Calculated properties

With r²SCAN, we obtain for Hf2IrZn in P4/mmm a calculated band gap including spin-orbit coupling of 0.00 eV.

Calculations on CdCN3H6I3 in Cc with r²SCAN+rVV10 yield a Pugh's ratio B/G of 2.68, a vl of 2.22 km/s, a speed of sound (transverse waves) of 1.11 km/s, a mean acoustic wave velocity of 1.24 km/s, a θD of 140 K and a minimal lattice thermal conductivity (k_min) of 0.35 W/m-K.

Calculations on Er2Ni2In in Cmmm with r²SCAN yield a ρλ along the worst axis of 30.7 ×10⁻¹⁶ Ω m².

Calculations on Fr4HgBi2 in R-3m with r²SCAN+rVV10 yield an energy offset between the first and second valence bands of 0.34 eV.

With r²SCAN+rVV10, we obtain for C10H14FN5O5 in P21 an E_above_hull of 219 meV/atom, an atomisation energy per atom of 4.69 eV per atom and a mass per unit volume of 1.66 g/cm³.

Calculations on the Mössbauer signal from 119Sn nuclei in Sr3Zn6Sn5 in Pmmn with r²SCAN yield an average isomer shift relative to CaSnO3 or SnO2 of 2.03 mm/s.

With r²SCAN+rVV10, we obtain for La6SnAs2Se3 in C2/m a ρλ along the worst axis of 30.9 ×10⁻¹⁶ Ω m².

With r²SCAN, we obtain for Fe2IrSi in P4mm an interband ε2 at 0.5 eV of 26, an interband ε2 at 0.75 eV of 29, an interband ε2 at 1 eV of 23, an interband ε2 at 1.25 eV of 29, an interband ε2 at 1.5 eV of 37 and an interband ε2 at 2 eV of 26.

Calculations on AlB2-type ThAl2 with r²SCAN yield an E_f of -0.5 eV per atom. In experiments on it, the formation enthalpy is -140 kJ/mol (298 K, direct synthesis calorimetry).

With r²SCAN+rVV10, we obtain for Ba2MgAsP in Cmc21 an electron occupation of the 3p subshell per phosphorus atom of 5.0 and a P 3p-band center vs. VBM (occupied states) of -1.10 eV.

With r²SCAN, we obtain for CsCo2P2 in I4/mmm a real permittivity ε′ at 633 nm of 5.7 and an ε″(633 nm) of 18.

Calculations on Ra3Bi2O6 in I4/mmm with r²SCAN shifted to the HSE06 gap with spin–orbit coupling yield an ordinary index no at 589 nm (E ⊥ c) of 2.68 and a refractive index at 589 nm for light polarized along c of 2.38.

Calculations on Y6AsN2S2 in C2/m with r²SCAN yield a N NQCC (absolute value) of 0.294 MHz, a frequency of the uppermost N NQR line of 0.239 MHz, an electric field gradient Vzz at S of 2.37 ×10²¹ V/m², an electric field gradient asymmetry η at the sulfur nucleus of 0.26, a S NQCC (absolute value) of 3.97 MHz and a frequency of the uppermost S NQR line of 2.01 MHz.

With r²SCAN, we obtain for Hf4ZnC2Bi in P-6m2 a Bader partial charge averaged over Hf sites of 1.64 e, a Bader partial charge averaged over Zn sites of -1.07 e, a Bader partial charge averaged over C sites of -2.29 e and a Bader partial charge averaged over Bi sites of -0.89 e.

Calculations on Sr2MgAs2 in Cmc21 with r²SCAN+rVV10 yield an effective mass of electrons of 0.38 m_e.

Calculations on Y6RuCu5 in Cmmm with r²SCAN yield a shear modulus of 36.7 GPa, a Young's modulus of elasticity of 95.6 GPa, a Poisson's ratio ν of 0.30, a mass per unit volume of 6.40 g/cm³, a modulus of hydrostatic compression of 80.1 GPa and an elastic anisotropy (universal index) of 0.00.

Calculations on LaPdCuGe2 in I-4m2 with r²SCAN yield a volume-normalized absorption cross section of a small nanosphere in water (400–700 nm) of 19 μm²/μm³ and a volume-normalized absorption cross section of a small nanosphere in water (700–1350 nm) of 8.5 μm²/μm³.

Calculations on Sc2Ga3Si2 in C2/m with r²SCAN yield an electron occupation of the 3p subshell per silicon atom of 3.0 and a band center ε_3p − EF of occupied Si states of -3.97 eV.

With r²SCAN, we obtain for ScZr2 in P6/mmm a Fermi-level DOS projected onto Sc 3d orbitals (per eV per Sc atom) of 0.64 and a Fermi-level DOS projected onto Zr 4d orbitals (per eV per Zr atom) of 1.11.

With r²SCAN, we obtain for Ag3Zn3Al2 in C2/m an elastic tensor component C46 of 24.1 GPa.

With r²SCAN, we obtain for uranyl molybdate (UMoO6) in P21/c an average Bader volume per U atom of 14.5 Å³, an average Bader volume per Mo atom of 11.1 Å³ and an average Bader volume per O atom of 17.0 Å³.

With r²SCAN, we obtain for Sr7Sn(BO3)6 in R-3 an electron occupation of the 2p subshell per oxygen atom of 5.1 and an O 2p-band center vs. VBM (occupied states) of -2.30 eV.

With r²SCAN, we obtain for Ta4Nb3Mn in P4/mmm an interband ε2 at 0.5 eV of 86, an interband ε2 at 0.75 eV of 33, an interband ε2 at 1 eV of 22, an interband ε2 at 1.25 eV of 23, an interband ε2 at 1.5 eV of 23 and an interband ε2 at 2 eV of 20.

Calculations on La4Pt5Au2 in P2/m with r²SCAN yield an unscreened Drude plasma energy of 3.41 eV, a minimum unscreened plasma energy over polarizations of 3.26 eV, a lowest bulk plasmon energy of 11.38 eV, a fraction of incident sunlight absorbed by an opaque specimen of 49 %, a luminous transmittance of a 10 nm thick film of 39 % and a hyperbolic window width of 0.00 eV.

With r²SCAN, we obtain for Hf10AgSb5 in I422 a distance between the nearest silver and antimony atoms of 2.80 angstrom, a distance between nearest hafnium atoms of 2.80 angstrom and a distance between the nearest hafnium and antimony atoms of 2.92 angstrom.

Calculations on Rb2ZnSnF6 in Fm-3m with r²SCAN yield an E_f of -2.7 eV per atom.

With r²SCAN, we obtain for Mg3IrGa3 in C2/m a Fermi-level DOS projected onto Ir 5d orbitals (per eV per Ir atom) of 0.40, a Fermi-level DOS projected onto Ga 4s orbitals (per eV per Ga atom) of 0.055 and a Fermi-level DOS projected onto Ga 4p orbitals (per eV per Ga atom) of 0.46.

Calculations on Sr4Fe3ReO12 in Im-3m with r²SCAN with spin–orbit coupling yield an orbital moment μL of Fe for spins parallel to the a axis of 0.017 μB.

With r²SCAN, we obtain for Nb2VRh in P42/mmc a volume-normalized absorption cross section of a small nanosphere in water (400–700 nm) of 9.9 μm²/μm³ and a volume-normalized absorption cross section of a small nanosphere in water (700–1350 nm) of 2.6 μm²/μm³.

With r²SCAN, we obtain for the 119Sn Mössbauer spectrum of Pd3Cu2Sn in Cmmm a chemical isomer shift of tin relative to SnO2 or CaSnO3 of 1.43 mm/s, a tin quadrupole splitting Δ of -0.17 mm/s, an electric field gradient Vzz at Sn of 1.83 ×10²¹ V/m² and an electric field gradient asymmetry η at the tin nucleus of 0.78.

Calculations on Sc5Ir6In in Immm with r²SCAN yield a ρλ along the worst axis of 63.9 ×10⁻¹⁶ Ω m².

With r²SCAN+U+rVV10 shifted to the HSE06 gap, we obtain for manganese tungsten oxide (MnWO4) in C2/c an index of refraction along b at a wavelength of 589 nm of 2.18, a n (λ = 589 nm, E at 59° to a) of 2.26 and a n (λ = 589 nm, E at 18° to c) of 2.45. In experiments on MnWO4 (huebnerite, P2/c), the refractive index is 2.22 (at 589 nm).